DFT results

Formula, Space group, Case, Functional, Result, experiment
δ-AuSn, P6₃/mmc, -, PET-OMat-S (machine-learned potential), second-order elastic constant C44 20.49 GPa; Poisson's ratio (Voigt–Reuss–Hill average) 0.369; polycrystalline longitudinal elastic wave velocity v_l 2.902 km s⁻¹; polycrystalline transverse sound velocity 1.323 km s⁻¹; Debye temperature derived from elastic moduli 154.2 K, "Poisson's ratio = 0.3 (hexagonal, resonance)"
Al₃CuMn₂, P4/mmm, -, SevenNet-0 (machine-learned potential), second-order elastic constant C44 90.18 GPa; Poisson's ratio (Voigt–Reuss–Hill average) 0.348; polycrystalline longitudinal elastic wave velocity v_l 6.358 km s⁻¹; polycrystalline transverse sound velocity 3.069 km s⁻¹; Debye temperature derived from elastic moduli 433.1 K, -
Ni₃Se₂Tl₂, R3̄m, -, PET-OMat-S (machine-learned potential), second-order elastic constant C44 30.99 GPa; Poisson's ratio (Voigt–Reuss–Hill average) 0.301; polycrystalline longitudinal elastic wave velocity v_l 2.988 km s⁻¹; polycrystalline transverse sound velocity 1.595 km s⁻¹; Debye temperature derived from elastic moduli 199.3 K, -
HfTa₄W₅, P4/mmm, -, PET-OMat-S (machine-learned potential), second-order elastic constant C44 55.19 GPa; Poisson's ratio (Voigt–Reuss–Hill average) 0.377; polycrystalline longitudinal elastic wave velocity v_l 4.115 km s⁻¹; polycrystalline transverse sound velocity 1.829 km s⁻¹; Debye temperature derived from elastic moduli 237.2 K, -
CGaMo₂, R3m, -, PET-OMAD-S (machine-learned potential), second-order elastic constant C44 130.5 GPa; Poisson's ratio (Voigt–Reuss–Hill average) 0.292; polycrystalline longitudinal elastic wave velocity v_l 5.784 km s⁻¹; polycrystalline transverse sound velocity 3.133 km s⁻¹; Debye temperature derived from elastic moduli 443.7 K, -
O₄SbSn, I4̄m2, -, MACE-MPA-0 (machine-learned potential), second-order elastic constant C44 14.79 GPa; Poisson's ratio (Voigt–Reuss–Hill average) 0.392; polycrystalline longitudinal elastic wave velocity v_l 5.417 km s⁻¹; polycrystalline transverse sound velocity 2.282 km s⁻¹; Debye temperature derived from elastic moduli 312.0 K, -
MoO₈SrV₂, C2/m, -, MACE-MPA-0 (machine-learned potential), second-order elastic constant C44 27.25 GPa; Poisson's ratio (Voigt–Reuss–Hill average) 0.328; polycrystalline longitudinal elastic wave velocity v_l 5.476 km s⁻¹; polycrystalline transverse sound velocity 2.771 km s⁻¹; Debye temperature derived from elastic moduli 368.3 K, -
Cu₃V, Fm3̄m, -, r²SCAN, second-order elastic constant C44 132.5 GPa; Poisson's ratio (Voigt–Reuss–Hill average) 0.353, -
Cr₂MnV₅, I4/mmm, -, SevenNet-l3i5 (machine-learned potential), second-order elastic constant C44 51.72 GPa; Poisson's ratio (Voigt–Reuss–Hill average) 0.380, -
bcc K, -, -, r²SCAN, second-order elastic constant C44 2.68 GPa; Poisson's ratio (Voigt–Reuss–Hill average) 0.333, "C44 = 1.9 GPa (bcc, 298 K), Poisson's ratio = 0.35 (bcc, polycrystal, derived from measured elastic moduli)"
Al₃AuNb₂, R3̄m, -, HSE, second-order elastic constant C44 115.0 GPa; Poisson's ratio (Voigt–Reuss–Hill average) 0.219; polycrystalline longitudinal elastic wave velocity v_l 6.320 km s⁻¹; polycrystalline transverse sound velocity 3.792 km s⁻¹; Debye temperature derived from elastic moduli 496.3 K, -
MgCdTe2, P-3m1, -, MACE-MPA-0 (machine-learned potential), second-order elastic constant C44 9.99 GPa; Poisson's ratio (Voigt–Reuss–Hill average) 0.370; polycrystalline longitudinal elastic wave velocity v_l 3.397 km s⁻¹; polycrystalline transverse sound velocity 1.542 km s⁻¹; Debye temperature derived from elastic moduli 170.7 K, -
AuPt₅, P6̄2m, with the lattice vectors of Pt₅Cu, EAM (force field), second-order elastic constant C44 51.47 GPa; Poisson's ratio (Voigt–Reuss–Hill average) 0.400; polycrystalline longitudinal elastic wave velocity v_l 4.319 km s⁻¹; polycrystalline transverse sound velocity 1.766 km s⁻¹; Debye temperature derived from elastic moduli 244.4 K, -
CuRh₈, I4/mmm, -, SevenNet-l3i5 (machine-learned potential), second-order elastic constant C44 141.6 GPa; Poisson's ratio (Voigt–Reuss–Hill average) 0.326; polycrystalline longitudinal elastic wave velocity v_l 5.640 km s⁻¹; polycrystalline transverse sound velocity 2.866 km s⁻¹; Debye temperature derived from elastic moduli 396.6 K, -
CoFe, P3̄m1, -, PET-OMat-S (machine-learned potential), second-order elastic constant C44 76.42 GPa; Poisson's ratio (Voigt–Reuss–Hill average) 0.287; polycrystalline longitudinal elastic wave velocity v_l 5.938 km s⁻¹; polycrystalline transverse sound velocity 3.247 km s⁻¹; Debye temperature derived from elastic moduli 478.8 K, -
CoHf₂In, P4/mmm, -, PET-OMat-S (machine-learned potential), second-order elastic constant C44 22.89 GPa; Poisson's ratio (Voigt–Reuss–Hill average) 0.383; polycrystalline longitudinal elastic wave velocity v_l 3.545 km s⁻¹; polycrystalline transverse sound velocity 1.546 km s⁻¹; Debye temperature derived from elastic moduli 195.6 K, -